DFT results

formula & symmetry & system & theory & remark & result & lab value \\
\hline
HgLi$_{2}$GeO$_{4}$ & C222$_{1}$ & uniaxial strain ε = +1.5% along [010] & DFT (PBEsol) & - & volume 12.7 Å³/atom & - \\
InYSc$_{2}$O$_{6}$ & R3 & under biaxial strain of +0.5% in the (0001) plane & GLLB-SC & - & calculated smallest direct gap 6.448 eV & - \\
SnVAs$_{2}$Cl$_{2}$ & P2/m & at 2 GPa & rVV10 & - & longest distance from As to its first shell of neighbours 2.517 Å; change in volume -3.889 % & - \\
2H-AlAuO$_{2}$ & P6$_{3}$/mmc & - & optB88-vdW & without LO-TO splitting & highest zone-center phonon frequency 762 cm-1 & - \\
TaNb3P4 & C2 & +2.25% uniaxial strain along [100], other dimensions held & hybrid DFT (HSE06) & - & calculated band gap 0.00 eV & - \\
RuNiSi2 & P21 & - & MACE-MPA-0 (machine-learned potential) & - & bulk modulus 199 GPa & - \\
rock-salt cadmium sulfide & Fm$\bar{3}$m & - & DFT (PBE) & - & density 5.811 g/cm³; mean distance to the nearest neighbour 2.743 Å; lattice constant a 5.487 Å; mean distance from the Cd site to its 6 nearest neighbours 2.743 Å & a = 5.464 Å (powder); CdS (wurtzite, P63mc): density = 4.8261 g/cm³ (298 K, X-ray density) \\
Ni3Fe & Pmmn & +1% biaxial strain in the (001) plane & WC & - & net magnetic moment 1.18 μB/atom & unstrained Ni3Fe (Cu3Au type, Pm-3m): saturation moment per atom = 1.2 μB (ordered, approximate) \\
Sn$_{2}$Ge$_{2}$S$_{7}$Se & P3m1 & - & rev-vdW-DF2 & - & formation energy -0.36 eV/atom & - \\
TiSiC$_{2}$ & P3m1 & - & optB88-vdW & doubtful & hole mass (harmonic mean over directions) 0.704 m_e & - \\
delta′-dititanium nitride & I4$_{1}$/amd & - & DFT (PBEsol) & - & density 4.923 g/cm³; mean distance to the nearest neighbour 2.031 Å; lattice constant a 4.108 Å; lattice constant c 8.775 Å; mean distance from the Ti site to its 3 nearest neighbours 2.051 Å & a = 4.149, c = 8.786 Å (δ); Ti2N (P42/mnm): density = 4.91 g/cm³ (X-ray density) \\
Ga2Al2PAs3 & Cm & - & DFT (PBE) & - & mean electron effective mass 0.08 m_e & - \\